At the GFN1-xTB (tight binding) level, WMoS4 (P-6m2) (-1% uniaxial strain along [11-20]) (remark: doubtful: it relaxed to a cell whose proportions differ from the given one's by over 8%) shows a volume of 17.2 Å^3/atom.
At the GFN1-xTB (tight binding) level, wurtzite GaN (+1.6% equibiaxial strain in (11-20)) shows a volume of 13.2 Å^3/atom. Measurements on unstrained GaN (P63mc) find a volume of 11.52 Å³/atom (diffraction).
According to DFT (LDA), Pb2SSe (No. 59) (1.5 GPa) has a volume of 25.2 Å^3/atom.
According to DFT-r2SCAN, Ba2ZrPbO6 (No. 123) (8 GPa) has a volume of 14.5 Å^3/atom.